Calculated properties

SnZrPb₂Se₆ (Cm, no. 8) / r²SCAN / calculated band gap 1.02 eV
Ba₂PTaO₆ (Fm-3m, no. 225) / GGA-PBEsol / calculated band gap 1.87 eV
PtBrCl (Cc), +1.5% biaxial strain in the (010) plane / HSE06@PBE / calculated band gap 1.98 eV
Ag2CO3 (P63/mmc) / HSE06@PBE / calculated band gap 2.32 eV [lab value: Ag2CO3 (monoclinic, P21/m): band gap = 2.36 eV (powder, UV-vis diffuse reflectance)]
ordered Mg₀.₇₅Cd₀.₂₅O (Pm-3m, no. 221) / GW (G0W0 from PBE) / calculated band gap 2.83 eV
β-Si₃N₄, initialized in the P63 phase / LDA / calculated band gap 4.08 eV [lab value: Si3N4 (amorphous): band gap = 5.0 eV (298 K)]
VGeSi (I4mm, no. 107) / LDA (VWN) / calculated band gap 0.00 eV
In₄O₄SeS (P-6m2, no. 187), (0001) in-plane biaxial strain of +0.5% / r²SCAN / calculated band gap 0.00 eV